Calculated properties

Formula & Symmetry & Case & Method & Remark & Result & lab value \\
\hline
lead titanium tin oxide Pb$_2$TiSnO$_6$ & R3m & - & HSE06 & - & calculated band gap 3.8 eV & - \\
cesium copper selenide CsCu$_5$Se$_3$ & Pmma & - & HSE06 & - & volume 21 Å³/atom & volume = 20.49 Å³/atom (300 K, diffraction) \\
CoMnFeO4 & P4122 & - & r2SCAN+U & - & volume 11 Å³/atom & - \\
sodium silver tin selenide NaAgSnSe$_2$ & Pmn2$_1$ & - & HSEsol & - & magnetic moment 0.0 μB/atom & - \\
lutetium magnesium vanadium oxide LuMgV$_2$O$_6$ & P1 & - & r2SCAN+U & - & largest atomic moment 1.41 μB; magnetisation 0.33 T; lead of parallel spins over the best other order 5.5 meV per magnetic atom & - \\
ordered EuBr$_{0.5}$Cl$_{1.5}$ & Pmn2$_1$ & - & PBE & - & volume 27 Å³/atom & - \\
Al$_2$O$_7$Si$_2$ & P-1 & without spin polarization & r²SCAN & - & volume 10 Å³/atom & - \\
Ca$_7$O$_{18}$Sb$_2$Zr$_3$ & P3 & - & r²SCAN & - & density 4.57 g/cm³; energy above competing phases 21 meV/atom; cohesive energy 6.02 eV/atom & - \\
rubidium tantalum telluride Rb$_3$TaTe$_4$ & P-42$_1$c & - & PBE & - & magnetic moment 0.0 μB/atom & - \\
iron rhodium antimonide Fe$_3$Rh$_4$Sb$_5$ & P-43m & - & r²SCAN & - & magnetic moment 1.0 μB/atom & - \\
lanthanum copper iron oxide La$_2$CuFeO$_6$ & R-3 & - & r2SCAN+U & - & volume 12 Å³/atom & - \\
C$_4$Cl$_8$N$_2$ & P-1 & - & r2SCAN+D4 & - & density 2.02 g/cm³ & - \\
barium neodymium iron oxide Ba$_2$NdFeO$_5$ & Ima2 & - & r2SCAN+U & - & mass that the first step gives off as O2 1.3 % & - \\
Ra2AcSbO6 & R-3 & - & HSE06 & - & formation energy -2.6 eV/atom & - \\
AgO$_3$P & P2$_1$2$_1$2$_1$ & - & PBE & - & formation energy -1.5 eV/atom & - \\
UMoIr6 & P4/mmm & - & r²SCAN & - & magnetic moment 0.2 μB/atom & - \\
intermetallic Zr$_2$FeAl$_3$ & R-3m & - & r²SCAN & - & magnetic moment 0.3 μB/atom & - \\
monoclinic Cs3CuOTe & P21/m & - & r²SCAN & - & formation energy -1.2 eV/atom & - \\
holmium platinum silicide HoPtSi & Pnma & - & PBE & - & volume 19 Å³/atom & - \\
rhenium boride ReB & P-6m2 & - & PBE & - & volume 11 Å³/atom & - \\
Cr7WO12 & R-3 & - & r2SCAN+U & - & largest atomic moment 2.47 μB; magnetisation 0.00 T; lead of parallel spins over the best other order -117 meV per magnetic atom & - \\
manganese vanadium nitride MnV$_4$N$_5$ & C2 & - & r²SCAN & - & volume 9 Å³/atom & - \\
barium copper telluride BaCu$_2$Te$_2$ & Pnma & - & r²SCAN & - & density 6.67 g/cm³; energy above competing phases 19 meV/atom; cohesive energy 3.74 eV/atom & - \\
gadolinium rhodium silicide GdRh$_2$Si & R-3m & - & r²SCAN & - & volume 17 Å³/atom & - \\
KZn4As3 & R3m & - & r2SCAN+rVV10 & - & bulk modulus 49 GPa & - \\
delafossite CuO$_2$Sc & R-3m & - & DD-r2SCANH with spin-orbit coupling & - & excess of the least direct gap over the band gap by DD-r2SCANH 0.04 eV & - \\
Co3Fe6Ge3O16 & Cm & - & r2SCAN+U & the magnetic order is undecided & magnetic moment 0.8 μB/atom & - \\
cesium aluminum titanium oxide CsAlTi$_2$O$_6$ & Immm & - & r²SCAN & - & volume 14 Å³/atom & - \\
CoIr2Zn & P-6m2 & - & PBEsol & - & largest atomic moment 1.70 μB; magnetisation 0.00 T; size of the spin polarisation at Fermi level 0.0 %; lead of parallel spins over the best other order -40 meV per magnetic atom & - \\
intermetallic RuBe$_3$ & Fm-3m & - & r²SCAN & - & density 5.66 g/cm³; cohesive energy 4.64 eV/atom; states at Fermi level 0.26 per eV per atom & - \\
sodium lithium antimonide Na$_2$LiSb & P4/nmm & - & r2SCAN+rVV10 & - & magnetic moment 0.0 μB/atom & - \\
GdSBr & P21/c & - & r²SCAN & - & magnetic moment 0.0 μB/atom & - \\